Simulation summary

DFT-HSE06 run on TiCoRhAl (I-4m2) finished: V/N = 13 Å3/atom
PET-MAD-S 1.6 (machine-learned potential) run on Ba2Sn3PbTe6 (Cm) finished: V/N = 37 Å3/atom
r2SCAN+D3(BJ) run on Nb4Se3S5 (#8) finished: V/N = 20 Å3/atom
DFT-PBEsol run on La5FeAg2 (Pbam) finished: V/N = 28 Å3/atom
DFT-PBEsol run on SrPSe3 (P21/c) finished: V/N = 26 Å3/atom [measured: volume 26.68 Å³/atom (diffraction)]
PET-OMAD-S (machine-learned potential) run on Ir2S3 (iridium(III) sulfide) (#60) finished: V/N = 15 Å3/atom
DFT-r2SCAN run on AgBiF4 (silver bismuth fluoride) (#123) finished: V/N = 15 Å3/atom
DFT-PBEsol run on Tl4Ag4S6TeSe (#1) finished: V/N = 26 Å3/atom
r2SCAN+D3(BJ) run on WSTe (#44) finished: V/N = 22 Å3/atom
DFT-PBEsol run on MoWIr2Rh6Ni6 (I-42m) finished: V/N = 13 Å3/atom
DFT-r2SCAN run on PbCd3Se4 (Cm) finished: V/N = 29 Å3/atom
DFT-PBEsol run on HgCdMg3SeTe4 (#8) finished: V/N = 32 Å3/atom
r2SCAN+D3(BJ)-ATM+SOC run on CaSc4Ga5 (P4/mmm) finished: V/N = 19 Å3/atom
MACE-MPA-0 (machine-learned potential) run on Ag3PO3 (#161) finished: V/N = 14 Å3/atom
SG4 run on AlIn5As4Sb2 (#6) finished: V/N = 29 Å3/atom
DFT-HSE06 run on KAuC2 (C2/m) finished: V/N = 24 Å3/atom
DFT-PBEsol run on K2Ti2O5 (potassium dititanate) (#12) finished: V/N = 15 Å3/atom
DFT-r2SCAN run on Mn8CN (#225) finished: V/N = 13 Å3/atom
DFT-PBEsol run on CaLa2CSn (#65) finished: V/N = 26 Å3/atom
DFT (LDA) run on AtBr3 (#36) finished: V/N = 33 Å3/atom
DFT-PBEsol run on intermetallic Pd4Cd3Ag2 (#71) finished: V/N = 16 Å3/atom
DFT-HSE06 run on HfIrSb (hafnium iridium antimonide) (#111) finished: V/N = 21 Å3/atom
SevenNet-0 (machine-learned potential) run on intermetallic BaRh2In (#166) finished: V/N = 26 Å3/atom
PET-OMat-S (machine-learned potential) run on intermetallic Ru4Rh3 (#176) finished: V/N = 14 Å3/atom